Calculated properties

| Compound | Symmetry | System | observed | Method | Remark | Ionization potential (IP) [eV] |
|---|---|---|---|---|---|---|
| bronze-phase titania(100) surface | - | 17.6 Å film | TiO2 (phase not stated): ionisation energy 7.3 eV | DFT-PBEsol | - | 7.5 |
| Ga2TeSe | - | neutral Se vacancy in a sheet, 36-atom cell | - | DFT-PBE | doubtful | 4.9 |
| β-sodium disulfide(11-20) surface | - | 6.8 Å film | - | DFT (LDA) | - | 4.0 |
| PbCdTe2 | R3m | sheet, 2 layers | - | vdW-DF-cx | doubtful | 5.4 |
| ZnI2 (zinc diiodide) | P42/nmc | ultrathin sheet, 3 layers | - | SCAN | - | 6.3 |
| zirconium tin selenide ZrSn3Se8 | P-3m1 | ultrathin sheet, 1 layer | - | DFT-HSE06 | - | 6.6 |
| β-gallium(II) sulfide | - | ultrathin sheet, 3 layers | GaS (P63/mmc): ionisation energy 6.5 eV (ultraviolet photoemission in ultrahigh vacuum) | DFT-r2SCAN | - | 6.1 |
| gallium aluminum antimonide GaAlSb2 | R3m | (11-20) surface, 6.6 Å film | - | DFT-PBE | - | 4.7 |
| Sn3Se2S2O2 | - | ultrathin sheet | - | r2SCAN+D3(BJ) | - | 6.6 |
| magnesium mercury zinc sulfide MgHgZnS3 | P3m1 | (11-20) surface, 6.0 Å film | - | HSE06@PBE | - | 6.6 |
| BiSbSeTe2 | C2/m | sheet, 1 layer | - | r2SCAN+D4 | - | 5.2 |
| As2Sb2Br3Cl3I6 | - | ultrathin sheet | - | DFT-r2SCAN | doubtful | 7.0 |
| wurtzite boron phosphide(10-10) surface | - | 11.0 Å film | - | TPSS | - | 5.0 |
| MgCd2SeTe2 | Cm | (010) surface, 6.7 Å film | - | HSE06@PBE | - | 6.0 |
| CdZn2S2Se(100) surface | Imm2 | 7.9 Å film | - | AM05 | - | 5.9 |
| magnesium zinc oxide MgZnO2 | P3m1 | (11-20) surface, 6.6 Å film | - | HSE06@PBE | - | 7.2 |
| HgTe (mercuric telluride) | F-43m | (110) surface, 9.2 Å film | HgTe (F-43m): ionisation energy 5.5 eV (photoelectric threshold) | DFT-PBEsol | - | 4.9 |
| Lu2Si3N4O3(100) surface | P-421m | 7.6 Å film | - | DFT-PBEsol | - | 4.5 |
| TaGe2Sb | R3m | (11-20) surface, 3.7 Å film | - | DFT-r2SCAN | - | 5.0 |
| lead tin oxide PbSnO2 | P4mm | ultrathin sheet, 1 layer | - | DFT (LDA) | doubtful | 5.9 |
| corundum-type indium sesquioxide(0001) surface | - | 7.2 Å film | In2O3 (Ia-3): ionisation energy 8.15 eV | HSE06@PBE | - | 7.7 |
| Ag2GeS3(010) surface | Cmc21 | 3.5 Å film | - | DFT-PBEsol | - | 5.4 |
| Sn3Se2Te(100) surface | Immm | 4.4 Å film | - | DFT-r2SCAN | - | 4.6 |
| Sn2SSe3 | Pc | sheet, 2 layers | - | HSE06@PBE | doubtful | 6.5 |